Task: estimate the rev-vdW-DF2 result for In4AlBN6 (P3m1) (remark: doubtful: the gap is so narrow that the bands may be crossed or inverted).
Answer: calculated lowest direct bandgap 0.120 eV

Q: What does PET-OMAD-S (machine-learned potential) give for La₂Hf₂O₅Se₂ (I4/mmm, #139) (at 4 GPa)?
A: The average volume per atom is 18 Å3/atom.

Q: What does WC give for an atomically thin sheet of ZrSnSe₄ (on the lattice of ZrSnS4)?
A: The work function is 5.6 eV.

Task: estimate the DFT (PBE) result for hexagonal close-packed ruthenium (at 7.5 GPa).
Answer: average volume per atom 13 Å3/atom
Experiment gives Ru (P63/mmc) at ambient pressure a volume of 13.55 Å³/atom (diffraction).

Task: estimate the vdW-DF-cx result for In₂Te₃ (indium(III) telluride) (Cc, #9).
Answer: calculated lowest direct bandgap 0.318 eV
In the lab, In2Te3 (F-43m) shows a smallest direct gap of 1.14 eV (298 K).

Task: estimate the DFT-LDA result for La₂ZnTiO₆ (lanthanum zinc titanate) (R-3, #148) (-1% biaxial strain in the (0001) plane) (remark: doubtful).
Answer: effective mass of electrons 3.32 mₑ

Q: What does DFT (PBEsol) give for ordered Sc₀.₅Al₀.₅N (R3m, #160) (+1.5% biaxial strain in the (10-10) plane, other dimensions held) (remark: doubtful)?
A: The direction-averaged hole mass m_h (harmonic mean) is 2.168 mₑ.

Task: estimate the DFT (PBEsol) result for cubic tin telluride.
Answer: K_0 48 GPa
Experimentally, SnTe (Fm-3m) has a bulk modulus of 42 GPa (NaCl type, mean cation polyhedral modulus, equals crystal's by symmetry).

Q: What does DFT (PBE) give for Ba2Mn2Sb3Bi (I4mm) (-3% biaxial strain in the (001) plane)?
A: The a-axis length is 4.357 angstrom, the unit-cell parameter c is 25.49 angstrom, the theoretical density is 6.582 g/cm^3, the mean nearest-neighbor separation is 3.031 angstrom, the minimum first-shell distance around Sb is 2.719 angstrom and the distance from antimony to the furthest atom in its first coordination sphere is 3.577 angstrom.

Task: estimate the EAM (force field) result for AuNi₃ (R-3m, #166).
Answer: average volume per atom 13 Å3/atom

Task: estimate the r2SCAN meta-GGA result for Fe2NiPtB4 (Pm) (-3% biaxial strain in the (001) plane).
Answer: magnetic moment 0.4 μ_B/atom

Q: What does DFT (PBEsol) give for C (carbon) (Fd-3m, #227)?
A: The calculated E_g is 4.0 eV.
When it is measured, the band gap is 5.5 eV (diamond, 300 K).

Q: What does DFT (PBEsol) give for Co₂NiPt₂CuAl₆ (Pmm2, #25) (+2.4% uniaxial strain along [001])?
A: The electronic density of states near the Fermi level (within about 0.4 eV) is 0.415 states/eV per atom, the E_strain is 4.392 meV per atom and the applied uniaxial stress (σ > 0 for tension) is 4.375 GPa.

Q: What does GW (G₀W₀@PBE) give for stishovite (silica) (P4₂/mnm, #136) (+2.4% shear strain between [100] and [001])?
A: The calculated E_g is 8.5 eV.
As measured, unstrained SiO2 (P42/mnm) has an optical gap of 8.75 eV (single crystal, 290 K, optical absorption threshold).

Q: What does rev-vdW-DF2 give for wurtzite CdS (P63mc) (at 2 GPa)?
A: The average volume per atom is 25 Å3/atom.
Measurements on CdS (P63mc) at ambient pressure find a volume of 25.12 Å³/atom (diffraction).

Task: estimate the PET-OMat-S+D3(BJ) (machine-learned potential) result for ordered Ge₁.₅Si₁.₅N₄ (R-3m, #166).
Answer: E_form -0.7 eV/atom

Task: estimate the GFN1-xTB (tight binding) result for Ga₆PN₅ (P31m, #157) (+1.5% biaxial strain in the (0001) plane).
Answer: average volume per atom 15 Å3/atom

Q: What does DFT (PBEsol) give for MgHgS2 (P-4m2) (-2.4% biaxial strain in the (001) plane)?
A: The E_strain is 4.236 meV per atom and the average in-plane normal stress (+ tensile, − compressive) is -1.186 GPa.

Task: estimate the DFT (PBEsol) result for cubic AgIn₅S₈ (+2% biaxial strain in the (001) plane).
Answer: theoretical density 4.895 g/cm^3, mean nearest-neighbor separation 2.515 angstrom, minimum first-shell distance around S 2.475 angstrom, distance from sulfur to the furthest atom in its first coordination sphere 2.717 angstrom and strain along the (001) plane normal -2.973 %
Measurements on unstrained Ag0.5In2.5S4 (alloy, spinel, Fd-3m) find a density of 4.92 g/cm³ (X-ray density).

Task: estimate the r2SCAN meta-GGA result for InAlPSb (Pmm2, #25) (on the lattice of GaAlPSb).
Answer: calculated E_g 0.8 eV

Task: estimate the DFT (PBE) result for Ba₄SbNbS₈ (C2/m, #12) (+2.4% uniaxial strain along [010]).
Answer: applied uniaxial stress (σ > 0 for tension) 1.650 GPa

Task: estimate the r2SCAN meta-GGA result for Os (osmium) (P6₃/mmc, #194) (+2.25% biaxial strain in the (0001) plane) (remark: without LO-TO splitting).
Answer: highest Γ-point phonon frequency 223 cm⁻¹

Q: What does HSE06 hybrid DFT give for Ga₂Al₂PAs₃ (Amm2, #38)?
A: The calculated lowest direct bandgap is 2.007 eV.

Q: What does r2SCAN meta-GGA give for Hf₂N (dihafnium nitride) (P4₂/mnm, #136) (+3.6% biaxial strain in the (001) plane)?
A: The average volume per atom is 16 Å3/atom.